At the r2SCAN level, Al$_2$Ga$_2$Au$_3$CuTe$_8$ [P2/m, no. 10] shows an energy of formation of -0.3 eV per atom.
According to r2SCAN, Cu$_2$Dy$_2$Ge$_3$ [Cmcm, no. 63] has an energy of formation of -0.7 eV per atom.
According to r2SCAN, BeB$_4$S$_7$ [C2, no. 5] has an energy of formation of -0.6 eV per atom.
According to r2SCAN, Al$_5$SiAs$_4$ [I$\bar{4}$, no. 82] has an energy of formation of -0.4 eV per atom.
According to r²SCAN+rVV10, arsenic trisulfide [P6$_3$cm, no. 185] has an energy of formation of -0.1 eV per atom. When As2S3 (amorphous) is measured, the formation enthalpy is -66.9 kJ/mol (298.15 K).
At the r²SCAN+rVV10 level, PtPd$_3$K$_2$Se$_6$ [P$\bar{3}$m1, no. 164] shows an energy of formation of -0.7 eV per atom.
At the r²SCAN+U level, PdMn$_2$O$_6$ [Pnnm, no. 58] shows an energy of formation of -1.4 eV per atom.
According to r²SCAN+rVV10, AuSnTe [P213] has an energy of formation of -0.2 eV per atom.
At the r2SCAN level, Ba$_3$KO$_2$ [Cmcm, no. 63] shows an energy of formation of -1.8 eV per atom.
According to r2SCAN, cubic zirconium nitride has an energy of formation of -1.9 eV per atom. In experiments on it, the formation enthalpy is -365.3 kJ/mol (298 K, NIST-JANAF thermochemical tables).
At the r2SCAN level, antifluorite Mg2Ge [Fm-3m] shows an energy of formation of -0.4 eV per atom. In the lab, Mg2Ge (Fm-3m) shows a formation enthalpy of -115 kJ/mol (CaF2 type (C1), 298 K).
According to r²SCAN+rVV10, Pt$_3$Sr$_2$BaH$_{12}$ [C2/c, no. 15] has an energy of formation of -0.6 eV per atom.
At the r²SCAN+rVV10 level, C$_2$H$_2$B$_3$N$_3$ [R3m, no. 160] shows an energy of formation of -0.9 eV per atom.
At the r²SCAN+rVV10 level, Be$_2$TeSe [I$\bar{4}$2d, no. 122] shows an energy of formation of -0.7 eV per atom.
According to r2SCAN, Sr$_3$N [R$\bar{3}$c, no. 167] has an energy of formation of -0.5 eV per atom.
At the r²SCAN+U level, monoclinic FePO4 [P21/c] shows an energy of formation of -2.2 eV per atom. Measurements on FePO4 (heterosite, Pnma) find a formation enthalpy of -299.6 kcal/mol.